Simulation summary

W5MnSi2 [P-4m2, no. 115]
functional: r²SCAN
remark: doubtful: a missing or small moment may come from starting with too little spin, or none
enthalpy of mixing ΔH_mix from the Pm-3n end members Mn3Si and W3Si: 53.09 meV per atom

ordered AlP0.4Sb0.6 [I-4m2, no. 119]
functional: PET-OMat-S+D3(BJ) (machine-learned potential)
remark: without LO-TO splitting
maximum zone-center phonon frequency (no LO-TO splitting): 408 cm⁻¹

W2V [I4/mmm, no. 139]
functional: HISS
mean atomic volume: 14.7 Å³ per atom

HfNbV4 [F-43m]
functional: HISS+SOC
near-Fermi-level density of states (DOS, window half-width ≈ 0.2 eV): 1.281 states/eV per atom

In2Ag [R-3m, no. 166]
functional: r²SCAN
mean atomic volume: 22.8 Å³ per atom
experimental value: In2Ag (I4/mcm): volume = 22.17 Å³/atom (diffraction)

Mo2Ti3 [R-3m, no. 166], (0001) in-plane biaxial strain of +2%, no out-of-plane cell relaxation
functional: MACE-MPA-0 (machine-learned potential)
E_strained − E_unstrained: 13.24 meV per atom
average in-plane stress (σxx + σyy)/2 (tensile > 0): 6.309 GPa

ZnCdMn2O4 [I-42m, no. 121], keeping the Mg2CdZnO4 lattice
functional: PBEsol+DMFT
largest persistent d-electron local moment in the paramagnet: 4.786 μ_B
largest unscreened (instantaneous) d-shell local moment: 4.808 μ_B

AlInSc2N4 [C2/m, no. 12], -2.4% [100] uniaxial strain
functional: r²SCAN
lattice constant a: 10.06 Å
unit cell dimension b: 3.168 Å
c: 5.525 Å
ρ_calc: 5.512 g/cc
average nearest-neighbor distance: 2.160 Å
minimum distance from Sc to its nearest neighbors: 2.168 Å

TiP2O6F2 [P-3m1], +1.5% biaxial strain in the (0001) plane
functional: rVV10
remark: without LO-TO splitting
maximum zone-center phonon frequency (no LO-TO splitting): 1082 cm⁻¹

Ga2AlCu3O6 [C2/m, no. 12]
functional: MACE-MPA-0 (machine-learned potential)
GH: 59.76 GPa
polycrystalline Young's modulus (Hill): 157.2 GPa
Hill-averaged Poisson ratio: 0.316
polycrystalline longitudinal sound velocity: 6.259 km s⁻¹
speed of sound (shear waves, polycrystal): 3.249 km s⁻¹
θD^el: 485.7 K

MnRh2Al3 [P4/mmm], +3% biaxial strain in the (110) plane
functional: PBEsol+DMFT
largest persistent d-electron local moment in the paramagnet: 2.785 μ_B
largest unscreened (instantaneous) d-shell local moment: 3.118 μ_B

Al2PtIr2FeTi2 [P-4m2, no. 115]
functional: PBEsol+DMFT
calculated band-gap energy: 0.00 eV

CuGe4SSe4 [R3m]
functional: PET-OMat-S (machine-learned potential)
mean atomic volume: 23.3 Å³ per atom

Ni3PtO6 [R3, no. 146]
functional: HSE06
calculated smallest direct gap: 1.996 eV
largest local magnetic moment (spin contribution): 1.722 μ_B

ZnCaAsN [P4/nmm, no. 129]
functional: HSE03
near-Fermi-level density of states (DOS, window half-width ≈ 0.2 eV): 0.115 states/eV per atom

Ga3InP3Sb [P3m1, no. 156], +1.6% isotropic strain within the (11-20) plane
functional: r²SCAN
mean atomic volume: 24.2 Å³ per atom